Pt4Pd3NiSi8 (Pm); MACE-MPA-0 (machine-learned potential); shear modulus (Hill average): 67.14 GPa; Young's modulus (Hill average): 177.8 GPa; Poisson's ratio (Hill average): 0.324; longitudinal speed of sound in a polycrystal: 5.140 km/s; transverse speed of sound in a polycrystal: 2.621 km/s; elastic Debye temperature: 357.0 K
CaCuSe2 (P4/mmm); MACE-MPA-0 (machine-learned potential); formation energy: -0.92 eV/atom
InAlP2 (P-4m2), on the lattice of GaAlP2; DFT-PBEsol; mean distance to the nearest neighbour: 2.328 Å; mean distance from the In site to its 4 nearest neighbours: 2.437 Å
YTaO4 (P21/c); DFT-HSE06; calculated smallest direct gap: 4.223 eV [measured: YTaO4 (C2/c): band gap 5.0 eV (transmittance)]
LiNiRhO4 (Imma); PBE+U; volume: 10.8 Å³/atom
Te (Pm-3m), +3% shear strain between [110] and [001]; DFT-PBEsol (remark: doubtful: the differences between the cells may be largely numerical noise or rounding); density of states within about 0.2 eV of the Fermi level: 0.577 states/eV per atom
cubic SrSnO3; PET-OMAD-S (machine-learned potential); shear modulus (Hill average): 91.73 GPa; Young's modulus (Hill average): 229.3 GPa; elastic constant C11: 302.2 GPa; elastic constant C12: 78.01 GPa; elastic constant C44: 80.21 GPa
BiSbSeTe2 (Cm), +3% isotropic strain within the (001) plane; PBE+D3(BJ); calculated band gap: 0.16 eV
CdZnO2 (Cm), under uniaxial strain of +0.5% in the [010] direction; DFT-PBE; energy relative to the unstrained cell: 0.075 meV/atom; uniaxial stress, positive in tension: 0.393 GPa
ScInAl2N4 (P3m1), (10-10) in-plane biaxial strain of -3%, no out-of-plane cell relaxation; DFT-PBEsol (remark: without LO-TO splitting); highest zone-center phonon: 801 cm-1
half-Heusler PdMnSb (F-43m); PET-OMat-S (machine-learned potential); lowest optical phonon at the zone centre (negative if imaginary): 155.3 cm⁻¹
Al4TeSeS2 (P3m1); MACE-MPA-0+D3(BJ) (machine-learned potential); lowest optical phonon at the zone centre (negative if imaginary): 26.34 cm⁻¹
InGaAl2SbAs3 (Amm2); MACE-MPA-0 (machine-learned potential); lowest optical phonon at the zone centre (negative if imaginary): 44.45 cm⁻¹
CuO (P63mc); SevenNet-l3i5 (machine-learned potential); volume: 11.7 Å³/atom [measured: CuO (C2/c): volume 9.85 Å³/atom (diffraction)]
In4CN3 (Pm-3m); DFT-PBEsol; formation energy: 0.49 eV/atom
Ni3PtSi4 (Pm), +4.5% shear strain between [100] and [010]; WC; density of states within about 0.2 eV of the Fermi level: 0.307 states/eV per atom
Ga6InN7 (R-3m), at 6 GPa; DFT-PBEsol; calculated band gap: 0.63 eV
GaAlNP (Pmm2), -1% biaxial strain in the (010) plane; rVV10 (remark: doubtful); density of states within about 0.2 eV of the Fermi level: 0.040 states/eV per atom
HgZnSe2 (P3m1); DFT-PBEsol (remark: doubtful); elastic constant C44: 16.69 GPa; Poisson's ratio (Hill average): 0.352; longitudinal speed of sound in a polycrystal: 3.409 km/s; transverse speed of sound in a polycrystal: 1.627 km/s; elastic Debye temperature: 184.9 K
TlInS2-II (R-3m), +2.25% shear deformation between [0001] and [11-20]; MACE-MPA-0 (machine-learned potential) (remark: without LO-TO splitting); highest zone-center phonon: 253 cm-1
CoZn2WO6 (R3); PBE+U; lattice constant a: 5.261 Å; lattice constant c: 13.99 Å
CaPbF4 (R-3m), (0001) in-plane biaxial strain of +2%, no out-of-plane cell relaxation; WC; energy relative to the unstrained cell: 6.981 meV/atom; mean in-plane stress, positive in tension: 3.546 GPa
Cd2SSe (Cm); DFT-PBEsol; calculated smallest direct gap: 0.739 eV
Al2SbAs (P-4m2); DFT-PBEsol; formation energy: -0.24 eV/atom